Q: What does PBE+D3(BJ) give for InGa3Se4 (P3m1) (remark: without LO-TO splitting)?
A: The highest zone-center phonon frequency is 297 cm⁻¹.

Task: estimate the PW91 result for a freestanding sheet of PbSe.
Answer: lowest optical phonon at the zone centre (negative if imaginary) 34.55 cm⁻¹

Q: What does PBEsol give for monoclinic Ag2In2Sn (No. 8)?
A: The formation energy is 0.04 eV per atom.

Q: What does Stillinger-Weber (force field) give for Hg2SeTe (P-4m2) (-3% uniaxial strain along [001])?
A: The energy relative to the unstrained cell is 2.866 meV/atom and the uniaxial stress, positive in tension is -0.968 GPa.

Q: What does HSEsol give for orthorhombic GePb2O6 (No. 21)?
A: The calculated band gap is 2.01 eV.

Task: estimate the CHGNet 0.3.0 (machine-learned potential) result for FeMn2CSn (P4/mmm) (+3% uniaxial strain along [100]).
Answer: energy relative to the unstrained cell 3.607 meV/atom and uniaxial stress, positive in tension 3.003 GPa

Task: estimate the PBEsol result for CrF2 (P21/c) (+2.25% uniaxial strain along [100]) (remark: doubtful).
Answer: hole mass (harmonic mean over directions) 5.247 m_e

Q: What does PBEsol give for InGaAlP3 (P3m1) (+2% biaxial strain in the (0001) plane) (remark: without LO-TO splitting)?
A: The highest zone-center phonon frequency is 429 cm⁻¹.

Task: estimate the PBE result for CuPt-ordered Ga0.5Al0.5As.
Answer: lattice constant a 4.058 Å, lattice constant c 19.87 Å, density 4.336 g/cm³ and mean distance to the nearest neighbour 2.482 Å

Task: estimate the PBE+D2 result for tetragonal Sr2H2ClBr (No. 99) (P = 8 GPa).
Answer: mean electronic relative permittivity 4.104, long-wavelength refractive index (mean over directions) 2.026 and birefringence (extraordinary less ordinary index) 0.010

Q: What does PBEsol give for tetragonal HgZnSnS4 (No. 82) (-4.5% strain applied along the [110] axis)?
A: The calculated band gap is 1.02 eV.

Task: estimate the B3LYP result for trigonal ordered Cd0.5Zn0.5Se (No. 156).
Answer: calculated band gap 1.93 eV
Experiment gives Cd0.5Zn0.5Se (alloy, F-43m) a band gap of 2.1 eV (experimental value quoted from Adachi's 2009 compilation).

Q: What does PET-OMat-S (machine-learned potential) give for monoclinic Al4B4N7As (No. 6) (remark: doubtful: it includes the strain energy of another functional's geometry)?
A: The formation energy is -0.78 eV per atom.

Task: estimate the r²SCAN+D3(BJ) result for WZ InP.
Answer: calculated smallest direct gap 1.180 eV
Experiment gives InP (P63mc) a band gap of 1.42 eV (nanostructure, 300 K, photoluminescence).

Task: estimate the r2SCAN result for orthorhombic ordered MgS0.6Se0.2Te0.2 (No. 44).
Answer: density 2.792 g/cm³, mean distance to the nearest neighbour 2.517 Å, lattice constant a 4.177 Å, lattice constant b 4.178 Å, lattice constant c 28.91 Å and mean distance from the Mg site to its 4 nearest neighbours 2.544 Å

Q: What does PBEsol give for tetragonal Na2ScBiSb (No. 129)?
A: The density of states within about 0.2 eV of the Fermi level is 0.911 states/eV per atom.